Simulation summary

When orthorhombic hafnium tungsten nitride HfW2N in Cmmm is calculated with LDA, the volume is 14 Å³/atom.
When tetragonal Ga2S2Se in I41md is calculated with r2SCAN, the volume is 25 Å³/atom.
We ran LDA on MgAl2O4 spinel in Fd-3m and found that its volume is 9 Å³/atom. In the lab, MgAl2O4 (Fd-3m) shows a volume of 9.87 Å³/atom (diffraction).
When orthorhombic MgPb4Se4S in Immm is calculated with r2SCAN, the volume is 27 Å³/atom.
When cubic tetracobalt nitride in Pm-3m ([111] axis strained uniaxially by +1%) is calculated with PBEsol, the volume is 10 Å³/atom.
We ran HISS on monoclinic barium strontium tin sulfide Ba3SrSn2S8 in C2 and found that its volume is 30 Å³/atom.
We ran PBEsol on Ga4CO4 in I-4 and found that its volume is 13 Å³/atom.
When Ba2Ga3Si in P6/mmm (-1% biaxial strain in the (11-20) plane) is calculated with HISS, the volume is 27 Å³/atom.